How well do first-principles methods describe 1T-ZrSe2?

### Direct gap
| source | value | notes |
|---|---|---|
| experiment | 1.61 eV | smallest direct gap |
| QSGW with the vertex, on the r2SCAN+rVV10 structure | 2.08 eV | calculated |
| GW (G0W0 from LDA) | 1.53 eV | calculated |
| r2SCAN+rVV10 | 1.34 eV | calculated |
| HLE17, on the r2SCAN+rVV10 structure | 1.23 eV | calculated |
| G0W0 from r2SCAN, plus r2SCAN's shift by spin-orbit coupling, on the r2SCAN+rVV10 structure | 1.88 eV | calculated |
| PBE | 1.11 eV | calculated |
| PBEsol | 1.01 eV | calculated |
| mBJ, on the r2SCAN+rVV10 structure | 1.38 eV | calculated |
| r2SCAN | 1.43 eV | calculated |
| PBE0 | 2.51 eV | calculated |
| GW (G0W0 from PBE) | 1.84 eV | calculated |
| LAK, on the r2SCAN+rVV10 structure | 1.46 eV | calculated |
| GW (G0W0 from r2SCAN) | 2.02 eV | calculated |
| HSE06 | 1.80 eV | calculated |

### Cohesive energy
| source | value | notes |
|---|---|---|
| experiment | 5.09 eV per atom | heats of formation |
| r2SCAN+rVV10 | 5.36 eV/atom | calculated |
| r2SCAN | 5.16 eV/atom | calculated |
| AFQMC on cohesion (with the RPA's size correction) | 5.39 eV/atom | calculated |
| diffusion Monte Carlo on cohesion (with LDA's fixed nodes) | 5.28 eV/atom | calculated |

### Density
| source | value | notes |
|---|---|---|
| experiment | 5.47 g/cm³ | - |
| experiment | 5.48 g/cm³ | hexagonal |
| vdW-DF3-opt2 | 5.54 g/cm³ | calculated |
| optB86b-vdW | 5.49 g/cm³ | calculated |
| r2SCAN+D3(BJ) | 5.404 g/cm³ | calculated |
| r2SCAN+rVV10 | 5.38 g/cm³ | calculated |
| r2SCAN+D4 | 5.29 g/cm³ | calculated |
| r2SCAN | 5.13 g/cm³ | calculated |
| rev-vdW-DF2 | 5.48 g/cm³ | calculated |

### Lattice constant c
| source | value | notes |
|---|---|---|
| experiment | 6.14 Å | CdI2 type |
| experiment | 6.18 Å | CdI2 type |
| experiment | 6.148 Å | CdI2 type |
| HSEsol | 6.243 Å | calculated |
| rev-vdW-DF2 | 6.142 Å | calculated |
| r2SCAN+rVV10 | 6.183 Å | calculated |
| PBE0 | 6.786 Å | calculated |
| LAK | 6.422 Å | calculated |
| HSE06 | 6.777 Å | calculated |
| optB86b-vdW | 6.156 Å | calculated |
| r2SCAN0 | 6.421 Å | calculated |
| r2SCAN | 6.418 Å | calculated |
| vdW-DF3-opt2 | 6.107 Å | calculated |
| optB88-vdW | 6.204 Å | calculated |
| PBE | 6.883 Å | calculated |
| PBEsol | 6.136 Å | calculated |
| rVV10 | 6.19 Å | calculated |

### Lattice constant a
| source | value | notes |
|---|---|---|
| experiment | 3.766 Å | - |
| experiment | 3.79 Å | CdI2 type |
| experiment | 3.773 Å | CdI2 type |
| experiment | 3.77 Å | CdI2 type |
| SCAN | 3.804 Å | calculated |
| OFR2 | 3.764 Å | calculated |
| rev-vdW-DF2 | 3.765 Å | calculated |
| PBE | 3.798 Å | calculated |
| r2SCAN+D3 | 3.785 Å | calculated |
| HSEsol | 3.751 Å | calculated |
| PBE0 | 3.797 Å | calculated |
| optB88-vdW | 3.793 Å | calculated |
| MS2 | 3.783 Å | calculated |
| LDA | 3.694 Å | calculated |
| LAK | 3.862 Å | calculated |
| r2SCAN | 3.808 Å | calculated |
| PBEsol | 3.729 Å | calculated |
| HSE06 | 3.79 Å | calculated |

### Band gap
| source | value | notes |
|---|---|---|
| experiment | 1.2 eV | optical gap, C6 (CdI2 type), 298 K |
| experiment | 1.1 eV | 1T |
| experiment | 1.18 eV | - |
| experiment | 1.12 eV | single crystal, optical absorption |
| LDA | 0.20 eV | calculated |
| r2SCAN | 0.76 eV | calculated |
| QSGW, on the r2SCAN+rVV10 structure | 1.44 eV | calculated |
| GW (G0W0 from r2SCAN) | 1.21 eV | calculated |
| HSE06+D3(BJ) | 0.97 eV | calculated |
| r2SCAN0 | 2.02 eV | calculated |
| HLE17 | 0.67 eV | calculated |
| PBE0 | 1.76 eV | calculated |
| PBE | 0.41 eV | calculated |
| GW (G0W0 from PBE) | 0.87 eV | calculated |
| rev-vdW-DF2 | 0.16 eV | calculated |
| HSE12 | 1.21 eV | calculated |
| PBEsol | 0.09 eV | calculated |
| PBE0, on the r2SCAN+rVV10 structure | 1.60 eV | calculated |